Computed values

Crystal, Space group, Case, Method, Calculated energy band gap [eV], experiment
Sr2Cu2ZnO2Se2, I4/mmm, "(100) surface, 6.0 Å film", hybrid DFT (HSE06), 1.20, "bulk Sr2Cu2ZnO2Se2 (I4/mmm): band gap 2.16 eV (powder, diffuse reflectance)"
PtNiPdSi₂, No. 26, -, hybrid DFT (HSE06), 0.00, -
Mg2CdTe3, Cc, "(010) surface, 6.8 Å film", HISS, 3.13, -
Pt₄S₂Se₃Te₃, No. 8, -, DFT (LDA), 0.00, -
Sr2Cu, Pnma, -, DFT (r2SCAN), 0.00, -
BaSrTi2Sn4O12, I4mm, -, hybrid DFT (HSE06), 2.40, -
Pd₃Si₄, No. 12, -, r2SCAN-L, 0.00, -
AgAuPdY, No. 119, -, MS1, 0.00, -
Hg₂MgSSe₂, No. 1, -, hybrid DFT (HSE06), 1.12, -
SnPb₂S₃, No. 44, -, sX-LDA, 0.21, -
SnLiRbBr₆, No. 149, -, r2SCAN50, 5.84, -
TiGeO₄, No. 119, "(100) slab, thickness t = 3.7 Å", r2SCAN+SOC, 4.16, -
HgCd₄S₃Se₂, No. 160, -, DFT (PBEsol), 0.25, -
HfCo₂Si₂, No. 69, -, hybrid DFT (HSE06), 0.00, -
CuZr₂Hf, No. 123, "(110) slab, thickness t = 8.9 Å", hybrid DFT (HSE06), 0.00, -
Ru₄Ti₃Ta, No. 229, -, DFT (PBEsol), 0.00, -